Task: estimate the optB88-vdW result for monoclinic ZrO2 (P21/c).
Answer: calculated widest gap near the Fermi level 3.650 eV and calculated gap between filled and empty levels 3.650 eV
Measurements on ZrO2 (P21/c) find a band gap of 5.5 eV.